{"formula": "half-Heusler TiPdGe", "xc": "SCAN", "CBM effective mass [m₀]": 1.19}
{"formula": "Fe₂InO", "sg": "I4₁/amd", "xc": "CHGNet 0.3.0 (machine-learned potential)", "remark": "not the ground state", "bulk modulus B [GPa]": 84}
{"formula": "MgSnZn₂O₄", "sg": "Pmm2", "xc": "GGA-PBEsol", "mean atomic volume [Å³/atom]": 13.8}
{"formula": "BiSbSeTe₂", "sg": "R3m", "xc": "rVV10", "bulk modulus B [GPa]": 37}
{"formula": "Pd₃Al", "sg": "Pm3̄m", "xc": "PET-OMAD-S (machine-learned potential)", "mean atomic volume [Å³/atom]": 14.2}
{"formula": "C₆H₅FN₂", "sg": "P1̄", "xc": "EV93", "remark": "doubtful", "mh* (harmonic average over directions) [m₀]": 5.408}
{"formula": "ZrMo₃S₆Te₂", "sg": "P3m1", "xc": "HSE06+D3(BJ)", "density of electronic states g(E) within roughly 0.4 eV on either side of the Fermi level [states/eV per atom]": 0.136}
{"formula": "NdSiO", "sg": "C2/m", "xc": "HSE", "remark": "not the ground state; doubtful: the result may owe much to the strain of another method's geometry", "computed E_gap [eV]": 0.73}
{"formula": "RuAl₂", "sg": "I4/mmm", "case": "biaxially strained by +1.5% in the (100) plane", "xc": "SG4", "mean atomic volume [Å³/atom]": 13.9}
{"formula": "Hg₃Cd₃SSe₅", "sg": "P3m1", "xc": "PET-OMat-S (machine-learned potential)", "bulk modulus B [GPa]": 44}
{"formula": "CrRhPtPd", "sg": "P4mm", "xc": "GGA-PBEsol", "mean atomic volume [Å³/atom]": 13.7}
{"formula": "titanium", "sg": "P6/mmm", "case": "under +1.2% shear between [112̄0] and [11̄00]", "xc": "r²SCAN", "density of electronic states g(E) within roughly 0.2 eV on either side of the Fermi level [states/eV per atom]": 0.843, "avg. Fermi velocity vF [10⁵ m/s]": 2.160, "strain energy Es [meV per atom]": 0.504, "τ [GPa]": 0.781}
{"formula": "C₁₂H₄I₄O₂S₄", "sg": "P1̄", "case": "4.5 GPa", "xc": "r2SCAN+D3(BJ)", "softest optical mode frequency at q = 0 (negative if unstable) [1/cm]": 52.05}
{"formula": "Co5PbGe", "sg": "P4/mmm", "xc": "HSE", "remark": "doubtful: the cell isn't fully relaxed", "magnetic moment [μB/atom]": 1.39}
{"formula": "Y₆CP₂S₃", "sg": "C2/m", "case": "under +3% shear between [100] and [010]", "xc": "r²SCAN", "density of electronic states g(E) within roughly 0.4 eV on either side of the Fermi level [states/eV per atom]": 0.250, "strain energy Es [meV per atom]": 3.324, "τ [GPa]": 1.678}
{"formula": "magnesium hexafluorostannate", "sg": "P3̄1c", "xc": "r²SCAN", "strong-absorption edge at α = 10 × 10⁴ cm⁻¹ [eV]": 6.905, "optical reflectivity at a wavelength of 589 nm [%]": 3.071, "refractive index n (λ = 589 nm)": 1.425, "optical constant k at λ = 589 nm": 0.000, "refractive index n (λ = 193 nm)": 1.644, "optical constant k at λ = 193 nm": 0.081}
{"formula": "ordered NbMoSe₀.₅Te₃.₅", "sg": "P3m1", "xc": "SG4", "density of electronic states g(E) within roughly 0.4 eV on either side of the Fermi level [states/eV per atom]": 0.498}
{"formula": "CrCoGe", "sg": "P6̄2m", "xc": "GGA-PBEsol", "Debye temperature from elastic constants [K]": 461.8}
{"formula": "Ti₄CrFe₃", "sg": "P4/mmm", "xc": "r²SCAN", "density of electronic states g(E) within roughly 0.2 eV on either side of the Fermi level [states/eV per atom]": 0.628}
{"formula": "CsTmS₂", "sg": "R3̄m", "case": "biaxially strained by +1% in the (0001) plane", "xc": "r2SCANh", "magnetic moment [μB/atom]": 0.50}
{"formula": "NiSi₂P₃", "sg": "Imm2", "case": "-3% uniaxial strain parallel to [001]", "xc": "rMS-RPBEl", "computed E_gap [eV]": 0.00}
{"formula": "ordered Cd₂Ge₀.₅Si₀.₅O₄", "sg": "P2/m", "case": "biaxially strained by +2.4% in the (010) plane", "xc": "evGW0@r2SCAN", "computed Eg^dir [eV]": 1.759}
{"formula": "ZnWO4", "sg": "P2/c", "case": "on the lattice of MnWO4", "xc": "SCAN", "CBM effective mass [m₀]": 1.44}
{"formula": "TaBAsO", "sg": "P4/nmm", "xc": "GGA-PBEsol", "computed E_gap [eV]": 0.00}
{"formula": "ordered Ba₀.₅Sr₀.₅BF₅", "sg": "Imm2", "xc": "r²SCAN", "lattice parameter a [angstrom]": 4.760, "lattice constant b [angstrom]": 10.23, "c-axis lattice parameter [angstrom]": 7.438, "calculated density [g/cm3]": 4.002, "mean nearest-neighbour distance [angstrom]": 1.721}
{"formula": "TaAu₃", "sg": "Fm3̄m", "xc": "MACE-MPA-0 (machine-learned potential)", "formation energy [eV per atom]": 0.06}
{"formula": "C₃₄H₂₂S₄", "sg": "C2/m", "case": "1 GPa", "xc": "DD-PBE0", "remark": "doubtful: the k-mesh, or the interpolation on it, may be too coarse", "computed Eg^dir [eV]": 1.504}
{"formula": "Ru₂CoNiAl₄", "sg": "P4mm", "xc": "GGA-PBEsol", "mean atomic volume [Å³/atom]": 12.4}
{"formula": "Mg₂NiGaO₆", "sg": "R3", "case": "(0001)-plane biaxial strain: +1%, cell clamped out of plane", "xc": "GAM", "density of electronic states g(E) within roughly 0.2 eV on either side of the Fermi level [states/eV per atom]": 0.548, "DOS spin polarization near EF [%]": -87.60, "maximum site-projected spin moment [μ_B]": 0.192}
{"formula": "C₄H₅BrClN₃", "sg": "P1̄", "case": "0.5 GPa", "xc": "r2SCAN+rVV10", "CBM effective mass [m₀]": 3.66}
{"formula": "Ga₂Se₂Te", "sg": "I4₁md", "case": "biaxially strained by -1.5% in the (001) plane", "xc": "LDA", "mean atomic volume [Å³/atom]": 26.9, "experiment": "unstrained Ga2Se2Te (I41md): volume = 28.26 Å³/atom (diffraction)"}
{"formula": "KNbO3", "sg": "Amm2", "case": "at 10 GPa", "xc": "HSE", "CBM effective mass [m₀]": 0.44}